DFT results

## orthorhombic TcSc3Ba4O12 in Cmmm, orthorhombic
r2SCAN meta-GGA results
magnetic moment per atom: 0.0 Bohr magnetons per atom

## monoclinic SrLi2Br4 in C2/m, monoclinic
r2SCAN meta-GGA results
magnetic moment per atom: 0.0 Bohr magnetons per atom

## (0001)-oriented hexagonal AlPtMn surface in P6_3/mmc, hexagonal
RPBE results
hydrogen adsorption energy calculated with the RPBE functional: -0.03 eV

## rhombohedral lanthanum aluminate in R-3c, rhombohedral
HSE06 hybrid DFT results
calculated VBM–CBM gap: 5.5 eV
measured: band gap = 5.6 eV (perovskite)

## TaMo2Ga in P4/nmm
DFT (PBEsol) results
shear modulus: 59 GPa
Young's modulus E: 160 GPa

## calcite-type vanadium borate in R-3c, rhombohedral
r2SCAN+U results
magnetic moment per atom: 0.4 Bohr magnetons per atom
measured: saturation moment per atom = 0.362 μB (single crystal, static magnetisation)

## monoclinic AlCaLiN2 in P2_1/c, monoclinic
r2SCAN meta-GGA results
crystal density: 2.98 g/cm3
E_hull (compound itself excluded from the hull): -23 meV/atom
cohesive energy: 4.59 eV/atom

## W2SiSe6 in Aem2
r2SCAN meta-GGA results
shear modulus: 13 GPa
Young's modulus E: 33 GPa

## Pt14Te25 in P3, (0001) surface, slab: large
the study of adsorption in BEEF-vdW (on RPBE's structures) results
BEEF-vdW ensemble standard deviation of the OH adsorption energy: 0.19 eV
BEEF-vdW ensemble standard deviation of the OOH adsorption energy: 0.33 eV
BEEF-vdW ensemble uncertainty in the adsorption energy difference between OH and OOH: 0.17 eV

## PbO2 in P-1
r2SCAN meta-GGA results
E_f: -0.9 eV/atom
measured: PbO2 (tetragonal, P42/mnm): formation enthalpy = -277 kJ/mol

## Li14Zn12N13 in P1, (210) surface
r2SCAN meta-GGA results
specific surface energy: 0.9 J m⁻²

## rhombohedral Hf8PtAs4Te8 in R-3m, rhombohedral
r2SCAN meta-GGA results
crystal density: 9.44 g/cm3
E_hull (compound itself excluded from the hull): 94 meV/atom
cohesive energy: 5.06 eV/atom
electronic density of states at the Fermi level N(EF): 0.36 per eV per atom

## hexagonal NiCoGe in P6_3/mmc, hexagonal
r2SCAN meta-GGA results
magnetic moment per atom: 0.0 Bohr magnetons per atom

## tetragonal CdCu2SiS4 in I-4, tetragonal
r2SCAN+rVV10 results
V/N: 19 Å^3/atom
measured: CdCu2SiS4 (Pmn21): volume = 19.24 Å³/atom (diffraction)

## trigonal AlSc2SiSe4 in P-3m1, trigonal
HSE06 hybrid DFT results
V/N: 26 Å^3/atom

## Co2Ni6Be3ZnSi4 in F-43m
r2SCAN meta-GGA results
magnetic moment per atom: 0.0 Bohr magnetons per atom

## zinc-blende boron antimonide, interstitial hydrogen atom (H_i)
r2SCAN+rVV10, against HSE06's band edges results
donor transition level below the conduction band minimum: 0.80 eV
acceptor level above the VBM: 0.62 eV
energy separation between the deepest defect level and the nearest band edge: 0.61 eV
E_f(H_i⁺, EF = E_VBM): 2.03 eV

## Al2WN4 in R-3
r2SCAN+rVV10 results
magnetic moment per atom: 0.0 Bohr magnetons per atom

## (100)-oriented monoclinic TaAcO4 surface in P2_1/c, monoclinic
r2SCAN meta-GGA results
specific surface energy: 0.7 J m⁻²

## LiNiCuSi in F-43m
HSE06 hybrid DFT results
calculated VBM–CBM gap: 0.0 eV

## La4Ni3Ir in R-3m
r2SCAN meta-GGA results
E_f: -0.4 eV/atom

## trigonal Zr12Hg2N11 in P-3m1, trigonal
r2SCAN meta-GGA results
crystal density: 8.27 g/cm3
E_hull (compound itself excluded from the hull): 19 meV/atom
cohesive energy: 6.60 eV/atom
electronic density of states at the Fermi level N(EF): 0.33 per eV per atom

## cubic lead(II) oxide (PbO) in P2_13, cubic
r2SCAN meta-GGA results
E_f: -1.2 eV/atom
measured: PbO (phase not stated): formation enthalpy = -217.32 kJ/mol (298.15 K)

## tetragonal gallium antimonate (GaSbO4) in I4_1md, tetragonal
r2SCAN+rVV10 results
E_f: -1.9 eV/atom